First-principles data

Ge3Si11 in Imm2, B-on-Si substitution (BSi) (site 4 of 11), B doping level: 9.09% by PBEsol → unit-cell edge length a 3.788 Å, unit-cell parameter b 3.786 Å, unit cell dimension c 37.69 Å, ⟨dNN⟩ (dopant site, 4-fold coordination) 2.124 Å, relative variation of the volume per atom -6.091 %
Ta2O5 in Cm, neutral interstitial Ta (Ta(i)), 42 atoms per supercell by r2SCAN → largest displacement of a host atom 1.052 Å
rutile TiO2 in P42/mnm, (100) surface, 4.6 Å film by rSCAN → E_vac − E_VBM 8.46 eV [expt.: TiO2 (P42/mnm): ionisation energy 8.2 eV ((110) face)]
InTe in R3m by r2SCAN+rVV10 (remark: doubtful: it includes the strain energy of another functional's geometry) → formation energy -0.43 eV/atom [expt.: InTe (I4/mcm): formation enthalpy -71.2 kJ/mol (298.15 K, direct synthesis in a calorimetric bomb)]
B1 RbBr(001), 13.6 Å thick film by LDA → CBM depth below vacuum 1.30 eV
La3Ca4Sr in Im-3m by PET-OMAD-S (machine-learned potential) → G_Hill 13.31 GPa, aggregate Young's modulus Y (VRH) 33.23 GPa, highest zone-center phonon frequency of the computed cell 158.8 cm^-1, E_mix (ref. SrCa and CaLa, both Pm-3m) 33.55 meV atom⁻¹
Sn3SSe2(10-10) in P-3m1, 3.6 Å thick film by PBEsol → mean NN distance 2.646 Å, vertical distance between the film's topmost and bottommost nuclei 3.145 Å, minimum distance between any two atoms 2.573 Å
Ga2TeSe, nanosheet by PBEsol+D3 (remark: doubtful) → E_vac − E_VBM 5.20 eV
Al2GaSbAs2 in P3m1 by PBE → unit-cell edge length a 4.178 Å, unit cell dimension c 10.26 Å, mass per unit volume 4.234 g cm⁻³, mean NN distance 2.519 Å, minimum distance between any two atoms 2.478 Å
GaIn4P3Sb2(11-20) in R3m, 4.3 Å thick film by PBEsol → mean NN distance 2.501 Å, vertical distance between the film's topmost and bottommost nuclei 3.261 Å, minimum distance between any two atoms 2.298 Å
TiNbB2 in Amm2, Ta substituting for Ti, 1 in 7 by LDA (remark: doubtful: it includes the strain energy of another functional's geometry) → substitution energy E_sub -0.04 eV
Ga3InP4(11-20) in P3m1, 9.9 Å thick film by PBEsol (remark: doubtful: it includes the strain energy of another functional's geometry) → γ_surf 0.71 J/m²
δ-TiCu in P4/mmm, neutral Ti-on-Cu antisite, 32-atom cell by r2SCAN → density of states N(E) averaged over approximately EF ± 0.4 eV 1.168 states/eV per atom
GaIn2N3(100) in Cmc2_1, 10.4 Å thick film by PBE → E_vac − E_VBM 5.16 eV
WS2, Br-on-S substitution (BrS) in a sheet, substituted fraction x = 1/24 by PBE (remark: doubtful) → workfunction 3.86 eV
PtSeTe in P3m1 by PBEsol → formation energy -0.41 eV/atom
Al4GaP3Sb2(11-20) in R3m, 4.1 Å thick film by PBE → E_vac − E_VBM 5.63 eV
MoWS2Te2 in P3m1, P-on-Te substitution (PTe) (next to 3 W), substituted fraction x = 1/8 by MACE-MPA-0+D3(BJ) (machine-learned potential) → substitution energy E_sub -0.42 eV
AlCd2AgTe4 in Amm2, Fe-on-Cd substitution (FeCd) (site 2 of 2), Fe doping level: 12.5% by r2SCAN → unit-cell edge length a 9.009 Å, unit-cell parameter b 8.947 Å, unit cell dimension c 12.94 Å, ⟨dNN⟩ (dopant site, 4-fold coordination) 2.676 Å, relative variation of the volume per atom -1.294 %
NbSe2 in P6_3/mmc, nanosheet, layer count 4 by PBE → workfunction 5.68 eV [expt.: NbSe2 (P63/mmc): work function 5.9 eV]
rock-salt ZnO in Fm-3m, (001) surface, 8.5 Å film by PBEsol+D3(BJ) → theoretical Eg (direct) 2.616 eV [expt.: bulk ZnO (P63mc): band gap 3.35 eV (300 K)]
Fe2SrAs2(101) in I4/mmm, 3.7 Å thick film by r2SCAN (remark: doubtful) → CBM depth below vacuum 4.23 eV
B2 FeTi, Co-on-Fe substitution (CoFe), Co doping level: 12.5% by PBEsol → density of states N(E) averaged over approximately EF ± 0.4 eV 0.511 states/eV per atom, spin polarization around the Fermi energy 7.37 %, total spin magnetic moment of the cell 0.380 μB, maximum atom-resolved spin moment 0.302 μB
wurtzite CuI(10-10) in P6_3mc, 14.5 Å thick film by rev-vdW-DF2 → theoretical Eg (direct) 1.419 eV [expt.: bulk CuI (F-43m): band gap 3.12 eV]